At the the study of doping limits (r2SCAN, against HSE06's band edges) level, pyrite-type CdS2 shows an n-type pinning energy below the CBM of 1.18 eV, a lowest Fermi level attainable by p-type doping, referenced to the VBM of -0.70 eV and a minimum of the electron and hole doping limits of -0.70 eV.
According to r2SCANh, Ag12GaAl11Se12S12 (P1) has a formation energy per atom of -0.85 eV atom⁻¹.
According to r2SCAN, ZnIn2GeP4 (I-42m) has a mass density of 4.49 g cm⁻³, an E_hull (compound itself excluded from the hull) of 30 meV atom⁻¹ and a cohesion energy of 3.27 eV atom⁻¹.
According to DD-RSH-CAM with spin-orbit coupling, CdGe2O5 (P-1) has a calculated excess of the smallest direct bandgap over the fundamental bandgap at the DD-RSH-CAM level of 0.15 eV.
At the the study of adsorption in HSE06+D4 (starting from r2SCAN's structures) level, the (210) face of TiP2 (Pnma) shows a ΔE_ads of O (HSE06-D4) of -0.39 eV.
According to HSE06, Cs2MgBr4 (Pnma) has a calculated min. direct gap of 5.47 eV.
According to r2SCAN, GdRu2Si (Cmcm) has a cell volume per atom of 18.0 Å^3/atom.
According to r2SCAN+rVV10, Tl (P6_3/mmc) has a formation energy per atom of 0.00 eV atom⁻¹.
At the r2SCAN+rVV10 level, CsLaMgTe3 (Cmcm) shows a modulus of rigidity (G) of 11 GPa and a tensile modulus of 28 GPa.
According to r2SCAN+rVV10, Sc8Se3S4 (C2/m) has a formation energy per atom of -1.86 eV atom⁻¹.
According to r2SCAN, the (110) face of YMgFe4 (F-43m) has a surface energy of 1.65 J/m^2.
According to r2SCAN, VMo4Si3 (I4/mcm) has a mass density of 7.76 g cm⁻³, an E_hull (compound itself excluded from the hull) of -25 meV atom⁻¹, a cohesion energy of 5.62 eV atom⁻¹ and a Fermi-level density of states of 0.54 per eV per atom.
According to the study of a defect (r2SCAN+rVV10, against HSE06's band edges, with one trapped carrier's self-interaction removed), Cu on the Sn site in K2SnSe2 (P2_1/c) has a defect formation energy at mid-gap under the most favorable growth conditions of 0.69 eV and a defect formation energy at mid-gap on the lowest-energy site under the most favorable growth conditions of 0.69 eV.
According to r2SCAN+rVV10, AuIn15As16 (I-43m) has an incompressibility of 60 GPa.
According to r2SCAN, the (010) face of Co7Al3 (C2/m) has a work function φ of 4.84 eV.
At the r2SCANh level, NiW23N48 (P1) shows a maximum local moment m_max of 1.69 μB and a magnetization of 0.03 T.
According to r2SCAN, Ti18Pt42F (C2/m) (without spin polarization) has a cell volume per atom of 15.2 Å^3/atom.
At the r2SCAN+rVV10 level, the (0001) face of Ta8Ru (R-3) shows a surface energy of 3.20 J/m^2.
When NiCuSb2 (P-3m1) is measured, the volume is 18.26 Å³/atom (diffraction). According to r2SCAN, NiCuSb2 (P-3m1) has a cell volume per atom of 18.3 Å^3/atom.
According to learned potential, on a structure that it relaxed and DFT didn't, the (10-1) face of Y3BiTe2 (C2/m) has an OH adsorption energy E_ads by machine-learned force field (MLFF-optimised geometry, not re-optimised with DFT) of -1.65 eV.
At the r2SCAN level, ZrFe4Si2 (Pnnm) shows a magnetization M of 1.33 μB/atom.
According to r2SCAN, Ag8V7MoF48 (P-1) has a mass density of 4.11 g cm⁻³, an E_hull (compound itself excluded from the hull) of 5 meV atom⁻¹ and a cohesion energy of 4.15 eV atom⁻¹.
At the r2SCAN level, TmPt3Si2 (C2/m) shows an incompressibility of 183 GPa.
According to HSE06, NaCuMnSe2 (P3m1) has a calculated min. direct gap of 1.84 eV.
At the HSE06 level, CdGe3Te4 (Pm) shows a calculated VBM–CBM gap of 0.00 eV.
According to r2SCAN+rVV10, the (010) surface of C6O2N4F6 (P21/c) has a surface energy of 0.14 J/m^2.
According to r2SCAN+rVV10, Y3Cu4Ge4 (Immm) has a cell volume per atom of 17.9 Å^3/atom.
According to HSE06 with spin-orbit coupling where it matters, at 300 K, Bi3SbO7 (P-1) has a density of states effective mass for electrons mde with the HSE06 hybrid functional of 1.58 m_0.
According to HSE06, La2NBr2F (Ibam) has a formation energy per atom of -2.62 eV atom⁻¹.
According to PBEsol, the (0001) surface of β-YAl3 (R-3m) has a work function φ of 4.04 eV.
At the r2SCAN+rVV10 level, Y3Fe2Ru4 (P-1) shows a specific surface energy of the easiest face in its most favourable termination of 1.60 J/m^2 and a work function ϕ of the energetically favoured termination of the easiest-to-form crystal face of 3.32 eV.
At the PBEsol level, orthorhombic RuB2 shows a formation energy per atom of -0.32 eV atom⁻¹.